First-principles data

r2SCAN run on tetragonal BrI5Rb2Ti (space group I4mm), neutral Ti vacancy, 36-site supercell, all Δμ = 0 relative to the elemental phases (remark: doubtful: the cell's symmetry or starting geometry may have kept it from a lower structure) finished: formation energy = 5.53 eV
HSE06 run on Co2NiAl5 (space group I4mm), (100) surface, 4.0 Å film finished: electron work function = 4.47 eV
r2SCAN run on Ni4ZnO5 (space group C2/m), (100) surface, 4.3 Å film (remark: not the ground state) finished: spin polarization ratio near the Fermi energy = 10.40 %, highest spin moment of any atom = 1.472 μ_B
HSE06 run on orthorhombic As3Ga2In3Sb2(100) surface (space group Imm2), film thickness 6.5 Å finished: ionization potential (IP) = 4.90 eV
WC run on GaSe, sheet finished: electron affinity = 3.67 eV
r2SCAN run on tetragonal AuCu5Ga2 (space group I4/mmm) finished: length of lattice vector a = 5.360 Å, lattice constant c = 7.277 Å
r2SCAN run on IrIn3 (space group Pnma), (010) surface, 8.3 Å film finished: electron work function = 3.87 eV
PET-OMat-S+D3(BJ) (machine-learned potential) run on rhombohedral GeSbTe3 (space group R-3), two-dimensional (2D) nanosheet, 2 layers thick finished: cleavage energy Ecl = 0.37 J m⁻²
r2SCAN run on orthorhombic GaNY3 (space group Cmcm), neutral Y vacancy (14-fold site), 30 atoms/cell finished: density of states within about 0.4 eV of the Fermi energy = 0.607 states/eV per atom
HISS run on cubic Ba2LuO6W (space group Fm-3m) finished: calculated band-gap energy = 0.00 eV
DD-RSH-CAM run on β-OPb (space group Pbcm), Re-for-Pb substitution, on 1 of 16 sublattice sites finished: calculated energy separation between the highest filled and lowest empty states = 0.587 eV, total spin moment per cell = 1 μ_B, highest spin moment of any atom = 0.071 μ_B
HSE06 run on cubic Cu5Sc (space group F-43m) finished: density of states within about 0.4 eV of the Fermi energy = 0.427 states/eV per atom
r2SCAN+rVV10 run on tetragonal BrCl5PtTl2(100) surface (space group I4mm), film thickness 10.4 Å finished: γ_surf = 0.23 J m⁻²
mBJ run on hexagonal diamond Si finished: calculated largest Eg near the Fermi energy = 1.123 eV, calculated energy separation between the highest filled and lowest empty states = 1.123 eV [observed: band gap = 1.2 eV (4-layer polytype, optical transmission)]
r2SCAN run on monoclinic ordered GaP0.25As0.75 (space group Pm), neutral As antisite on the P site (site 2 of 2), 32-site supercell, all Δμ = 0 relative to the elemental phases (remark: doubtful: it includes the strain energy of another functional's geometry) finished: formation energy = 0.11 eV
HSE06 run on monoclinic GaPtRh6 (space group C2/m), neutral Pt antisite on the Ga site, 32 atoms/cell finished: density of states within about 0.4 eV of the Fermi energy = 0.835 states/eV per atom
HISS run on VMoF6 (space group R-3), (10-10) surface, 7.4 Å film finished: electron affinity = 5.80 eV
PBEsol run on tetragonal CoIrTi6 (space group I4/mmm) (remark: without LO-TO splitting) finished: highest phonon wavenumber at q = 0 (without LO–TO splitting) = 280 cm^-1
HISS run on tetragonal Hf3MoRu2 (space group P4/mmm) finished: calculated band-gap energy = 0.00 eV
r2SCAN run on tetragonal FLaPRh (space group P4/nmm), neutral P antisite on the Rh site, 32-site supercell, all Δμ = 0 relative to the elemental phases finished: formation energy = 2.70 eV
rev-vdW-DF2 run on monoclinic SSe2Ti (space group P2_1/m) finished: formation energy = -0.96 eV per atom
HSEsol run on BaCaZn (space group C2/m), (010) surface, 4.4 Å film (remark: doubtful: it includes the strain energy of another functional's geometry) finished: γ_surf = 0.49 J m⁻²
r2SCAN run on Ga3B2P3Sb2 (space group R3m), (11-20) surface, 7.5 Å film finished: electron affinity = 4.21 eV
HSE06 run on monoclinic AlAs2Ga3Sb2(010) surface (space group Cm), film thickness 10.5 Å finished: calculated Eg (direct) = 1.195 eV
r2SCAN+SOC run on orthorhombic BiMg5Y6 (space group Immm), neutral Bi antisite on the Mg site (site 1 of 3), 24 atoms/cell finished: density of states within about 0.4 eV of the Fermi energy = 0.682 states/eV per atom
r2SCAN run on tetragonal ScV2(110) surface (space group I4/mmm), film thickness 4.5 Å finished: mean nearest-neighbour distance = 2.526 Å, slab thickness d between the centres of the outermost atoms = 3.867 Å, minimum interatomic distance = 2.394 Å
HISS run on monoclinic Ba2InMg6(100) surface (space group C2/m), film thickness 10.6 Å finished: electron work function = 2.73 eV
r2SCAN+SOC run on NaHf2N3 (space group P-3m1), Ag substituting for Na, 1 in 4 finished: calculated largest Eg near the Fermi energy = 1.956 eV, calculated energy separation between the highest filled and lowest empty states = 1.956 eV
PBEsol run on cubic CdPo (space group F-43m), neutral Cd antisite on the Po site, supercell of 32 atoms, under cadmium-rich conditions finished: formation energy = 2.16 eV
r2SCAN+rVV10 run on rhombohedral Cr3GaSe8Ti (space group R3m), neutral native Ga interstitial, 26-site supercell, all Δμ = 0 relative to the elemental phases (remark: doubtful: it includes the strain energy of another functional's geometry) finished: formation energy = 1.01 eV
LDA run on monoclinic Sc3SiTe2(010) surface (space group C2/m), film thickness 18.0 Å (remark: doubtful: it includes the strain energy of another functional's geometry) finished: γ_surf = 1.57 J m⁻²
MACE-MPA-0 (machine-learned potential) run on triclinic AsIn5P3Sb (space group P1) finished: longitudinal acoustic velocity (polycrystalline average) = 4.239 km/s, transverse acoustic velocity vT in polycrystalline form = 2.179 km/s, Debye temperature (elastic) = 237.2 K